Computed values

With CHGNet 0.3.0 (machine-learned potential), we obtain for westerveldite (iron monoarsenide) (pressure: 5 GPa) a volume of 12.9 Å³ per atom. As measured, FeAs (Pnma) at ambient pressure has a volume of 13.81 Å³/atom (diffraction).
Calculations on Hf2ZrTiO8 (Pm) (-2.4% uniaxial strain along [001]) with DFT-PBEsol yield an energy relative to the unstrained cell of 2.612 meV/atom and a uniaxial stress, positive in tension of -2.821 GPa.
Calculations on CoNiTe2 (#164) (uniaxial strain ε = +2% along [0001]) with DFT-PBE yield a mean transverse strain of -0.589 %.
Calculations on Zr3CN2 (#12) (ordered C2/m structure with 56% unlike-atom pairs) with rSCAN (remark: doubtful: it includes the strain energy of another functional's geometry) yield a formation energy of -1.74 eV per atom.
With DFT-PBE, we obtain for TlTi5Se8 (C2/m) (at 3 GPa) a computed band gap of 0.00 eV.
With DFT (r2SCAN), we obtain for VMoN2 (#187) (biaxially strained by -1.5% in the (0001) plane) a density of states within about 0.2 eV of the Fermi level of 0.495 states/eV per atom, an energy relative to the unstrained cell of 9.379 meV/atom and a mean in-plane stress, positive in tension of -10.80 GPa.
Calculations on cubic strontium titanium oxide (biaxially strained by -4.5% in the (001) plane) with WC yield a volume of 11.1 Å³ per atom. In the lab, unstrained SrTiO3 (Pm-3m) shows a volume of 11.91 Å³/atom (diffraction).
Calculations on ordered ZrW0.5Mo0.5N2 (#8) with DFT (r2SCAN) yield a lattice constant a of 12.71 Å, a lattice constant b of 2.991 Å, a lattice constant c of 5.114 Å, a density of 9.649 g/cm³, a mean distance to the nearest neighbour of 2.205 Å and a β of the conventional cell of 113.4 °.
With DFT (r2SCAN), we obtain for silver antimony ditelluride (AgSbTe2) (#123) a formation energy of -0.04 eV per atom. In experiments on AgSbTe2 (Fm-3m), the formation enthalpy is -0.115 eV/atom (298 K, EMF).
With DFT (r2SCAN), we obtain for ordered MoZr0.5Ti0.5N2 (#25) a density of states within about 0.2 eV of the Fermi level of 0.489 states/eV per atom.
With MACE-MPA-0 (machine-learned potential), we obtain for Ti4In2CN (#164) a volume of 14.9 Å³ per atom.
With DFT (LDA), we obtain for PtSiCSn (P3m1) (-0.75% biaxial strain in the (0001) plane) a density of states within about 0.2 eV of the Fermi level of 0.282 states/eV per atom.
With GFN1-xTB (tight binding), we obtain for In2AlP2As (#156) a bulk modulus of 63 GPa.
Calculations on bismuth tetrathiophosphate (BiPS4) (#82) with DFT (LDA) yield a lowest optical phonon at the zone centre (negative if imaginary) of 41.64 cm⁻¹.
Calculations on Fe (I4/mmm) with PBE+rVV10L yield a volume of 10.6 Å³ per atom. When Fe (Im-3m) is measured, the volume is 11.84 Å³/atom (diffraction).
Calculations on ScGe2SbSe5 (P3m1) with DFT (LDA) yield a volume of 22.6 Å³ per atom.
With SevenNet-l3i5 (machine-learned potential), we obtain for LaBiFe2O6 (#155) (remark: without LO-TO splitting) a highest zone-center phonon of 626 cm⁻¹.
Calculations on Ga6PAs2Sb3 (#6) with PET-OMat-S (machine-learned potential) yield an elastic Debye temperature of 281.3 K.
With DFT (LDA), we obtain for manganese thiophosphate (MnPS3) (#12) (ε = +2.25% along [010], all other strain components zero) a magnetic moment of 0.00 μB per atom.
With PBE0@PBE, we obtain for Mg2PI (#160) (same cell size and shape as Mg2PBr) a computed band gap of 2.73 eV.
Calculations on ordered Hf0.4Ti0.6N (#139) with DFT-PBEsol yield a lattice constant a of 3.076 Å, a lattice constant c of 21.64 Å, a density of 9.253 g/cm³, a mean distance to the nearest neighbour of 2.099 Å, a shortest distance from Ti to its first shell of neighbours of 2.035 Å and a longest distance from Ti to its first shell of neighbours of 2.244 Å.
Calculations on MoWS4 (P-6m2) (+1% biaxial strain in the (0001) plane) with PBE+D3(BJ) (remark: without LO-TO splitting) yield a highest zone-center phonon of 463 cm⁻¹.
Calculations on CaRu2HfO6 (R32) with DFT-PBE yield a formation energy of -1.87 eV per atom.
With DFT-PBE, we obtain for Ta6NbMn6C8 (#175) a lattice constant a of 9.579 Å and a lattice constant c of 2.989 Å.
Calculations on cesium hexachlorotungstate(IV) (Cs2WCl6) (#225) (same cell size and shape as Rb2WCl6) with DFT-PBE yield a density of states within about 0.2 eV of the Fermi level of 1.359 states/eV per atom, a shear modulus (Hill average) of 7.00 GPa, a Young's modulus (Hill average) of 18.35 GPa, an elastic constant C11 of 22.65 GPa, an elastic constant C12 of 12.85 GPa and an elastic constant C44 of 8.89 GPa.
Calculations on V7PbO12 (C2/m) with PBE+U yield a largest spin moment on one atom of 1.920 μB.
With MACE-MPA-0 (machine-learned potential), we obtain for CaPb3 (#221) a volume of 30.3 Å³ per atom. Experiment gives it a volume of 29.25 Å³/atom (diffraction).
With PET-OMAD-S (machine-learned potential), we obtain for AgInSeTe (I212121) (-0.8% biaxial strain in the (001) plane) an energy relative to the unstrained cell of 0.469 meV/atom and a mean in-plane stress, positive in tension of -0.307 GPa.
With revPBE+D3(BJ), we obtain for 1T-SnSe2 (P-3m1) (+3% uniaxial strain along [1-100], other dimensions held) (remark: without LO-TO splitting) a highest zone-center phonon of 234 cm⁻¹.
Calculations on CoFeB (Ima2) with DFT-PBEsol yield a density of 8.134 g/cm³, a mean distance to the nearest neighbour of 2.104 Å, a lattice constant a of 4.150 Å, a lattice constant b of 4.975 Å, a lattice constant c of 4.967 Å and a mean distance from the Fe site to its 15 nearest neighbours of 2.447 Å.
With DFT-PBE, we obtain for C49 titanium disilicide (uniaxial strain ε = -2% along [010]) a lattice constant a of 3.561 Å, a lattice constant b of 13.29 Å, a lattice constant c of 3.587 Å, a density of 4.072 g/cm³, a mean distance to the nearest neighbour of 2.506 Å and a shortest distance from Ti to its first shell of neighbours of 2.588 Å. As measured, TiSi2 (Cmcm) has a = 3.55, b = 13.49, c = 3.55 Å (film, X-ray diffraction, on the paper's own axes). As measured, unstrained TiSi2 (C49, Cmcm) has a density of 3.85 g/cm³ (X-ray).
Calculations on Fe2CoPdNi4 (#47) with PET-OMat-S (machine-learned potential) yield a volume of 11.7 Å³ per atom.